DFT results

Within GGA-PBEsol, the (100) monoclinic W2MoSi6 surface (#12) (15.6 Å slab) is found to have an average nearest-neighbor distance of 2.562 Å, an extent of the slab's atomic coordinates along the surface normal of 14.19 Å and a shortest interatomic distance d_min of 2.512 Å. tetragonal SrCu2B2O6 (#140) was studied in SCAN (remark: not the ground state), where its magnetic moment equals 0.18 μ_B/atom. A neutral Mg antisite on the Te site (site 1 of 5) in monoclinic ordered Mg0.4Hg0.2Zn0.4Te (#8) (supercell of 30 atoms) was studied in HSE06@PBE, where its calculated largest spacing between adjacent energy levels near the Fermi level equals 0.700 eV and its calculated E_LUMO − E_HOMO equals 0.700 eV. cubic HfPtSi (#216) was studied in GGA-PBE, where its atomic volume equals 18.9 Å³/atom. Experiment gives HfPtSi (Pnma) a volume of 15.91 Å³/atom (diffraction). Cd substituting for In (site 4 of 4) in In2GaP2As (P3m1) (1 in 12) was studied in PET-OMat-S (machine-learned potential), where its substitution energy equals 0.70 eV. Within GGA-PBE, tetragonal ordered Ge0.5SiSn0.5C (#119) is found to have a near-Fermi-level density of states (DOS, window half-width ≈ 0.2 eV) of 0.151 states/eV per atom. the (001) rutile germanium(IV) oxide surface (4.4 Å slab) was studied in MS2 (remark: doubtful: it includes the strain energy of another functional's geometry), where its specific surface energy equals 2.52 J/m². orthorhombic VTaSe4 (#65) was studied in GGA-PBEsol, where its near-Fermi-level density of states (DOS, window half-width ≈ 0.2 eV) equals 0.724 states/eV per atom, its spin polarization around the Fermi energy equals 68.75 % and its max. atomic spin moment ms equals 1.553 Bohr magnetons.